Compound, System, Theory, Calculated Eg (direct) [eV], measured
1T-HfSe2, "two-dimensional (2D) nanosheet, 4L", LDA, 1.337, "bulk HfSe2 (1T, P-3m1): smallest direct gap = 2.02 eV (reflectivity)"